Computed values

Hf$_4$N$_6$Y [Cmcm] / r2SCAN meta-GGA / bulk modulus B$_0$ 228 GPa
scheelite-type gadolinium vanadate / r2SCAN+U / bulk modulus B$_0$ 151 GPa [lab value: GdVO4 (I41/amd): bulk modulus = 114.6 GPa (powder, ultrasonic measurements)]
C$_2$FeMgO$_6$ [R-3] / r2SCAN+rVV10 / bulk modulus B$_0$ 127 GPa
BiCu$_3$Se$_4$ [I-42m] / r2SCAN+rVV10 / bulk modulus B$_0$ 67 GPa